ZrTa4C5 in R-3m, -3% equibiaxial strain in (0001) by PBEsol → volume 10.8 Å³ per atom
MoTaS3Se in P-6m2 by PBE+D3(BJ) → density 6.700 g/cm³, mean distance to the nearest neighbour 2.455 Å, lattice constant a 3.257 Å, lattice constant c 24.40 Å, mean distance from the Ta site to its 6 nearest neighbours 2.509 Å
ZrSnHf2Si4O16 in Immm, -3.6% biaxial strain in the (001) plane by PET-MAD-S 1.6 (machine-learned potential) → energy relative to the unstrained cell 41.31 meV/atom, mean in-plane stress, positive in tension -19.15 GPa
KAuS in Cmcm by PBEsol → lattice constant a 6.266 Å, lattice constant b 7.850 Å, lattice constant c 6.561 Å, density 5.518 g/cm³, mean distance to the nearest neighbour 2.600 Å, shortest distance from K to its first shell of neighbours 3.193 Å [lab value: a = 6.304, b = 7.85, c = 6.52 Å (diffraction, on the paper's own axes)]